Computed values

WRu2Ir (Cmcm) / DFT (PBEsol) / phonon-limited resistivity at 300 K 15 μΩ cm
mercury(II) telluride (#216), uniaxial strain ∥ [111]: +2% / DFT (PBEsol) (remark: without LO-TO splitting) / highest zone-center phonon 108 cm⁻¹; vs lab value: HgTe (zinc blende, F-43m): highest zone-centre phonon = 116 cm⁻¹ (film, 1.5 K, resonant Raman scattering)
Ru2Rh (P-6m2) / HSEsol / lowest optical phonon at the zone centre (negative if imaginary) 88.37 cm⁻¹
Ga₄AlAs₃N₂ (#5) / PET-OMat-S+D3(BJ) (machine-learned potential) / volume 17 Å³ per atom
Mn₄Pd₄BiSb₃ (#215) / DFT (r2SCAN) / spin polarisation near the Fermi level 30.70 % / shear modulus (Hill average) 28.29 GPa / Young's modulus (Hill average) 77.52 GPa / elastic constant C11 124.0 GPa / elastic constant C12 87.32 GPa / elastic constant C44 37.86 GPa
Pt₂Pd₃ (#139), +0.5% biaxial strain parallel to (110) / DFT (r2SCAN) / strain normal to the (110) plane -0.751 %
RbSnH (#11), using the KSnH cell parameters / DFT (r2SCAN) / mean distance to the nearest neighbour 2.111 Å / mean distance from the Rb site to its 3 nearest neighbours 2.773 Å
ScAu4Sn (F-43m) / hybrid DFT (HSE06) / volume 20 Å³ per atom
YScInN3 (Imm2) / DFT (PBEsol) / volume 13 Å³ per atom
Heusler Co₂FeSi, uniaxial strain ∥ [001]: -1.2% / DFT (r2SCAN) / density 7.663 g/cm³ / mean distance to the nearest neighbour 2.422 Å / shortest distance from Si to its first shell of neighbours 2.422 Å / longest distance from Si to its first shell of neighbours 2.422 Å / mean transverse strain 0.402 %
K2Rb2SSe (P4mm) / DFT (r2SCAN) / volume 36 Å³ per atom
RbAcSe₂ (#194) / DFT (PBEsol) / static dielectric constant 12
ZrTiAg (#107), uniaxial strain ∥ [100]: -2% / DFT (PBEsol) / density of states within about 0.2 eV of the Fermi level 0.846 states/eV per atom / mean Fermi velocity 2.990 10⁵ m/s / energy relative to the unstrained cell 2.733 meV/atom / uniaxial stress, positive in tension -2.095 GPa
ZrNb3Al2C2 (P3m1) / vdW-DF2 / formation energy -0.6 eV per atom
Ca₂OTe (#129) / MS-B86bl / formation energy -2.2 eV per atom
Ti6PdSn (Pm-3) / PET-MAD-S 1.6 (machine-learned potential) (remark: without LO-TO splitting) / highest zone-center phonon 275 cm⁻¹
TaRe₃ (#10) / DFT (PBEsol) / lowest optical phonon at the zone centre (negative if imaginary) 92.50 cm⁻¹
TiWAl (Fmm2) / HISS / computed band gap 0.0 eV
AuGaS₂ (#122) / PET-MAD-S 1.6 (machine-learned potential) / formation energy -0.5 eV per atom
Zn₃CdSeS₂Te (#8) / hybrid DFT (HSE06) / highest zone-centre vibration of the computed cell 294.6 cm⁻¹ / energy of mixing from Zn4SeS2Te and Cd4SeS2Te in the Cm structure -14.57 meV/atom
L10 NiPd (P4/mmm) / optB88-vdW (remark: without LO-TO splitting) / highest zone-center phonon 238 cm⁻¹
Hg3SSe2 (P3m1), at 2 GPa / DFT (r2SCAN) / volume 27 Å³ per atom
Sr₂CuO₂I (#166) / hybrid DFT (HSE06) / computed band gap 4.1 eV
Rb₂SiF₂Cl₄ (#12) / BLYP / computed band gap 4.4 eV